Calculated properties

## BiAlNb6 (P4/mmm)
r²SCAN results
volume per atom: 19.6 Å3/atom

## GaPt3Si5 (P-1)
r²SCAN results
volume per atom: 16.1 Å3/atom

## Ni23Ge6Se4 (Amm2)
r2SCAN+rVV10 results
volume per atom: 12.3 Å3/atom

## cesium nitrate-II
r2SCAN+rVV10 results
volume per atom: 16.8 Å3/atom
expt.: volume = 17.70 Å³/atom (diffraction)

## ZnBiAsO6 (P-31c)
r²SCAN results
volume per atom: 10.9 Å3/atom

## AuPtIr3Ta (C2/m)
r²SCAN results
volume per atom: 15.3 Å3/atom

## Sr9Pb3Ir8O36 (R32)
HSE results
volume per atom: 16.1 Å3/atom

## Ag3Al2Si2O9 (I41/amd)
r²SCAN results
volume per atom: 17.6 Å3/atom

## Sn2TiO4 (P4_2/mbc)
r²SCAN results
volume per atom: 15.4 Å3/atom

## Be2GeSiP4 (I-42m)
HSE06+D3 results
volume per atom: 16.4 Å3/atom

## GeSi2O6 (Pbcn)
r2SCAN+rVV10 results
volume per atom: 8.1 Å3/atom

## TiS2 (titanium disulfide) (P6_3/mmc)
optB86b-vdW results
volume per atom: 18.5 Å3/atom
expt.: TiS2 (C2/m): volume = 39.12 Å³/atom (diffraction)